DFT results

Hg2Cu10Sb4S13 in #121, biaxial ε∥ = -2%, (001) plane / PBEsol / average volume per atom: 19.2 Å³ per atom
ZnSnO2 in #6, under 8 GPa pressure / r2SCAN+D3(BJ) / lattice parameter along the a axis: 4.600 Å / lattice constant b: 3.197 Å / unit-cell edge length c: 10.81 Å / density: 6.800 g/cm3 / mean nearest-neighbor separation: 2.035 Å / minimum distance from Zn to its nearest neighbors: 1.971 Å
Rh3YC in #221 / PET-OMAD-S (machine-learned potential) (remark: without LO-TO splitting) / ω_max(Γ): 366 cm-1
MgHg3Zn2Te6 in P3m1 / PET-OMat-S (machine-learned potential) / lowest optical phonon frequency at Γ (imaginary shown as negative): 16.21 cm-1
B3NP2 in #156 / GFN1-xTB (tight binding) / vt (polycrystal): 6.876 km/s / Debye temperature (elastic): 1052 K
Fe2CoNi in Pmmm, -1% uniaxial strain along [010] / LDA / DOS within ~0.2 eV of EF: 1.594 states/eV per atom / Fermi-surface average of vF: 1.988 10⁵ m/s / electron spin polarization in an energy window around EF: 36.43 % / maximum spin magnetic moment on a single atom: 1.721 μB
tungsten disulfide (WS2), atomically thin sheet / HSE06 / calculated direct gap Eg,dir: 2.538 eV
PdCuAgGe in #216 / PBEsol / lowest optical phonon frequency at Γ (imaginary shown as negative): 121.1 cm-1
Bi2RuFeO6 in R3, +2% biaxial strain in the (0001) plane / PBEsol / average volume per atom: 12.2 Å³ per atom
spinel manganese chromite, with the lattice vectors of CuCr2O4 / revTPSS / net spin moment: 0.15 μB per atom; vs observed: unstrained MnCr2O4 (spinel, Fd-3m): saturation moment per atom = 0.171 μB (net moment below Curie temperature, conical spiral structure)
Ti3C2Si in P63/mmc / r2SCAN / DOS within ~0.4 eV of EF: 0.301 states/eV per atom
VInP2Cl2 in #6 / r2SCAN (remark: doubtful: it includes the strain energy of another functional's geometry) / formation energy per atom: -0.64 eV per atom
Al2Cu2SSe3 in #5, with the lattice vectors of Cu2Ga2SSe3 / r2SCAN / calculated band gap Eg: 1.36 eV
stishovite (silica) in #136, uniaxial strain ∥ [110]: -3.6% / PBEsol / calculated direct gap Eg,dir: 5.547 eV; vs observed: unstrained SiO2 (P42/mnm): optical gap = 8.75 eV (single crystal, 290 K, optical absorption threshold)
Al3Pt in #123 / PET-OMat-S (machine-learned potential) / lowest optical phonon frequency at Γ (imaginary shown as negative): 72.85 cm-1
MgZnO2 in R3m / PBEsol / average volume per atom: 11.9 Å³ per atom
ReW7 in #12 / SevenNet-0 (machine-learned potential) / average volume per atom: 16.1 Å³ per atom
AlB4N5 in Cm / rev-vdW-DF2 / lowest optical phonon frequency at Γ (imaginary shown as negative): 124.5 cm-1
NiTaSi in #216 / PBEsol / DOS within ~0.2 eV of EF: 0.717 states/eV per atom / Fermi-surface average of vF: 3.877 10⁵ m/s / G_Hill: 79.32 GPa / Hill-averaged Young's modulus: 210.5 GPa / single-crystal elastic constant C11: 305.3 GPa / single-crystal elastic constant C12: 151.4 GPa
Ti2VHfO8 in #35, biaxial ε∥ = -0.5%, (100) plane / LAK / maximum spin magnetic moment on a single atom: 0.966 μB
KSbSe2 in P2/c, -4.5% biaxial strain in the (100) plane, other dimensions held / HSE06@PBE / calculated band gap Eg: 1.55 eV
gamma-CuTi-type AgTi, biaxial ε∥ = +1.5%, (001) plane / PBE (remark: doubtful) / Fermi-surface average of vF: 2.799 10⁵ m/s
ordered Hf0.375Ti0.625Si in #6 / SCAN (remark: doubtful: it includes the strain energy of another functional's geometry) / formation energy per atom: -0.77 eV per atom
wurtzite boron arsenide, biaxial ε∥ = +2.4%, (0001) plane / PBE / E_strain: 16.99 meV/atom / half-trace of the in-plane stress tensor (compression negative): 7.691 GPa
Al3B5Sb8 in P3m1 / MACE-MPA-0 (machine-learned potential) (remark: doubtful: it includes the strain energy of another functional's geometry) / formation energy per atom: 0.41 eV per atom
barium indium niobate (Ba2InNbO6) in #123, biaxial ε∥ = +2%, (001) plane / SevenNet-l3i5 (machine-learned potential) (remark: without LO-TO splitting) / ω_max(Γ): 740 cm-1
Ge2SbPO in #8, biaxial ε∥ = -2.25%, (100) plane / LDA / average volume per atom: 20.3 Å³ per atom
BaBiO2Br in I4mm, -1% uniaxial strain along [110] / HSE06@PBE / calculated direct gap Eg,dir: 3.730 eV
TiNbN2 in I41/amd / LAK / DOS within ~0.2 eV of EF: 0.450 states/eV per atom
ilmenite-type lithium metaarsenate, biaxial ε∥ = -0.8%, (0001) plane / PBEsol / εs: 10.2
CuO2 in Fd-3m, at 8 GPa / PBEsol / calculated band gap Eg: 0.00 eV
Sn2Pb3S2Se3 in #166, biaxial ε∥ = +2%, (10-10) plane / PBE / lattice strain Δd/d0 of the (10-10) planes: -1.711 %